Q: What does r2SCAN give for the (331) surface of LiCdSb (F-43m)?
A: The surface energy is 0.43 J/m².

Q: What does r2SCAN give for orthorhombic germanium monosulfide(100) surface?
A: The ionization energy is 5.09 eV.
Measurements on GeS (orthorhombic (GeS-type, Pnma)) find an ionisation energy of 5.7 eV (photoemission).

Q: What does HSE06 give for BeB2CN4 (Pmn21) (temperature: 900)?
A: The lattice thermal conductivity in its best direction at 900 K by the Boltzmann equation in HSE06 is 115.49 W/(m K), the mean lattice thermal conductivity with one isotope of each element at 900 K by the Boltzmann equation in HSE06 is 111.82 W/(m K), the share of the heat-carrying phonons' scattering that is by four-phonon collisions at 900 K by the Boltzmann equation in HSE06 is 8.5 %, the free path beyond which half of the heat is carried at 900 K by the Boltzmann equation in HSE06 is 31.5 nm, the lattice thermal conductivity along a at 900 K by the Boltzmann equation in HSE06 is 92.53 W/(m K) and the lattice thermal conductivity along b at 900 K by the Boltzmann equation in HSE06 is 107.02 W/(m K).

Q: What does r²SCAN+rVV10 give for ordered Na2Sn0.5Ge0.5BrCl3 (P1, triclinic)?
A: The density is 3.01 g/cm³, the energy above competing phases is 51 meV/atom and the cohesive energy is 3.20 eV/atom.

Task: estimate the r²SCAN+rVV10 result for La16As2O16Te3Se2 (C2/m).
Answer: formation energy -3.28 eV per atom

Task: estimate the r2SCAN result for Ga2Ge2Ir2RuZn(110) surface (Pnna, orthorhombic).
Answer: surface energy 1.75 J/m²

Task: estimate the DD-RSH-CAM with spin-orbit coupling result for AgMgBe2AlTe5 (C2).
Answer: theoretical excess of the least direct gap over the band gap by DD-RSH-CAM 0.07 eV

Task: estimate the r²SCAN+D4 result for O17TiV6 (C2/m, monoclinic).
Answer: bulk modulus 41 GPa

Task: estimate the r²SCAN+rVV10, harmonic result for K3VO4 (potassium orthovanadate) (P213, cubic).
Answer: lowest optical phonon at Γ (negative if imaginary) by r2SCAN -56 cm⁻¹, highest phonon at Γ without the LO shift by r2SCAN 883 cm⁻¹, lowest phonon among the waves that double the cell (negative if imaginary) by r2SCAN -53 cm⁻¹, most imaginary phonon (negative, or 0 if there is none) by r2SCAN -56 cm⁻¹ and top of the phonon spectrum by r2SCAN 905 cm⁻¹

Q: What does MS2 give for AgAl2BiO12Ti2Y2 (P1, triclinic)?
A: The formation energy is -2.81 eV per atom.

Task: estimate the r2SCAN result for Zr3GeB4 (P-6m2).
Answer: shear modulus 148 GPa and Young's modulus 354 GPa

Task: estimate the PBEsol+U, of the electrons alone, at long wavelengths result for MnO12V5 (C2/m, monoclinic).
Answer: birefringence 1.846 and refractive index 3.692

Task: estimate the HSE06 result for OSSi (P212121, orthorhombic) (remark: with a line 81% as strong at 56 cm⁻¹).
Answer: frequency of the strongest Raman line in HSE06 367 cm⁻¹

Task: estimate the the Boltzmann equation for a metal (r²SCAN, scaled by Ziman's formula, with PBEsol's spin-orbit correction) result for W2RhPt3 (C2).
Answer: phonon-limited resistivity at 77 K by Ziman's formula in r2SCAN, with any correction for spin-orbit coupling 2.17 μΩ cm

Q: What does r²SCAN+rVV10 give for AcBi2 (Cmce, orthorhombic)?
A: The volume is 35.6 Å³ per atom.

Q: What does r²SCAN+rVV10 give for chalcopyrite zinc germanium arsenide(100) surface (I-42d, tetragonal)?
A: The surface energy is 0.94 J/m².

Q: What does HSE06+D3 give for ordered W0.25Mo0.75S2 (P63/mmc, hexagonal)?
A: The magnetic moment is 0.00 μB per atom.

Task: estimate the r2SCAN result for Ga2Mo3Ti3 (R32, rhombohedral) (remark: the magnetic order is undecided).
Answer: magnetic moment 0.06 μB per atom

Q: What does r2SCAN give for AgCuO2 (C2/m, monoclinic)?
A: The magnetic moment is 0.00 μB per atom.

Q: What does r²SCAN+rVV10 give for BeGa2SnN4 (I-42m)?
A: The shear modulus is 107 GPa and the Young's modulus is 269 GPa.

Q: What does HSE06 give for ordered CaHf0.5Zr0.5N2 (I-4m2, tetragonal)?
A: The theoretical least direct gap is 1.00 eV and the theoretical band gap with spin-orbit coupling is 0.96 eV.

Task: estimate the r2SCAN result for Ga2Se3Sn (P3m1, trigonal).
Answer: density 4.79 g/cm³, energy above competing phases 34 meV/atom and cohesive energy 3.33 eV/atom

Task: estimate the PBE0 result for M'-type yttrium tantalate.
Answer: volume 12.3 Å³ per atom
Measurements on YTaO4 (P2/c) find a volume of 12.25 Å³/atom (diffraction).

Task: estimate the r2SCAN result for CaPRb4(103) surface (P4/nmm, tetragonal) (remark: perhaps lowered by a distortion).
Answer: surface energy 0.17 J/m²